Computed values

Compound; Space group; Method; Formation energy [eV/atom]; experiment
Ni₃Ga₂Ge; P6₃/mmc, #194; r2SCAN; -0.4; -
tetragonal dimolybdenum nitride; -; PBEsol; -0.4; formation enthalpy -0.2405 eV/atom (powder, 298 K, combustion calorimetry)